Simulation summary

CaSrNBr [R-3m]
functional: PBEsol
electron effective mass: 0.54 m_e

hafnium molybdenum tin sulfide (HfMoSn2S8) [C2/m], +1.5% biaxial strain in the (010) plane
functional: PBEsol
density of states within about 0.4 eV of the Fermi level: 0.452 states/eV per atom
energy relative to the unstrained cell: 2.465 meV/atom
mean in-plane stress, positive in tension: 1.187 GPa

AlInPAs [R3m], -1% biaxial strain in the (0001) plane
functional: r2SCAN
energy relative to the unstrained cell: 2.465 meV/atom
mean in-plane stress, positive in tension: -1.634 GPa

Y-Sc-Cu compound Y2ScCu3 [P4/mmm]
functional: WC
density of states within about 0.2 eV of the Fermi level: 0.611 states/eV per atom

Mg-Rh-Au compound Mg3Rh2Au [Cmmm]
functional: PET-OMat-S (machine-learned potential)
formation energy: -0.55 eV/atom

Ta-Pt compound TaPt [Cmcm], +3% biaxial strain in the (010) plane
functional: optB86b-vdW
density of states within about 0.2 eV of the Fermi level: 0.821 states/eV per atom
mean Fermi velocity: 3.259 10⁵ m/s

Mg-Ti-Cu compound MgTiCu4 [Cmmm]
functional: r2SCAN
lowest optical phonon at the zone centre (negative if imaginary): 27.83 cm⁻¹

AlInCu2Pt2Ti2 [P-4m2]
functional: PET-OMat-S (machine-learned potential)
elastic constant C44: 73.38 GPa
Poisson's ratio (Hill average): 0.379
longitudinal speed of sound in a polycrystal: 4.456 km/s
transverse speed of sound in a polycrystal: 1.970 km/s
elastic Debye temperature: 266.3 K

In2PSb [I-42d]
functional: r²SCAN+rVV10
remark: doubtful: it includes the strain energy of another functional's geometry
formation energy: -0.25 eV/atom

Ru-Rh compound RuRh2 [P-3m1]
functional: LDA
calculated band gap: 0.00 eV

CuCN2 [Cmcm], on the lattice of NiCN2
functional: HSE06
remark: doubtful: a missing or small moment may come from starting with too little spin, or none
density of states within about 0.4 eV of the Fermi level: 0.258 states/eV per atom

Rh-Al compound Rh2Al3 [P-3m1]
functional: HSE06
calculated band gap: 0.00 eV

Cu2SiS2Se [Imm2]
functional: PBEsol
formation energy: -0.43 eV/atom

LiCuSc2S4 [I-42m]
functional: LDA
electron effective mass: 1.19 m_e

V-Nb compound VNb [Fd-3m]
functional: PBEsol
calculated band gap: 0.00 eV

AlIn2P2As [P3m1], -3% biaxial strain in the (0001) plane
functional: PET-MAD-S 1.6 (machine-learned potential)
mean lattice thermal conductivity at 300 K: 32.33 W/(m K)
lattice thermal conductivity across the c axis at 300 K: 34.84 W/(m K)
lattice thermal conductivity along the c axis at 300 K: 27.30 W/(m K)
mean lattice thermal conductivity at 300 K with a single isotope of each element: 32.42 W/(m K)

MgHgTe2 [P3m1]
functional: r2SCAN
lattice constant a: 4.616 Å
lattice constant c: 7.516 Å
density: 5.749 g/cm³
mean distance to the nearest neighbour: 2.814 Å
shortest distance from Hg to its first shell of neighbours: 2.844 Å
longest distance from Hg to its first shell of neighbours: 2.853 Å

Al3NP2 [P63mc]
functional: PET-OMAD-S (machine-learned potential)
volume: 16.8 Å³/atom

Sc-Ti-Cu-Ga compound ScTiCuGa [P4mm]
functional: HSE12
remark: without LO-TO splitting
highest zone-center phonon: 255 cm-1

bismuthinite (Bi2S3) [Pnma]
functional: HSE06+D3
remark: doubtful: the k-points may have missed a band edge, or a crossing of bands
calculated smallest direct gap: 2.144 eV
expt.: Bi2S3 (Pnma): smallest direct gap 1.7 eV (electrodeposited film)

Ag-In compound AgIn3 [P4/mmm]
functional: WC
calculated band gap: 0.00 eV

barium manganese antimonide (BaMnSb) [P4/nmm]
functional: PBEsol
remark: not the ground state
volume: 28.2 Å³/atom

Rb2SnBrI3 [Immm]
functional: PBEsol
remark: without LO-TO splitting
highest zone-center phonon: 115 cm-1

Nb-Ru-Al compound NbRu2Al [Fm-3m]
functional: rMS-RPBEl
volume: 14.6 Å³/atom
expt.: volume 14.43 Å³/atom (diffraction)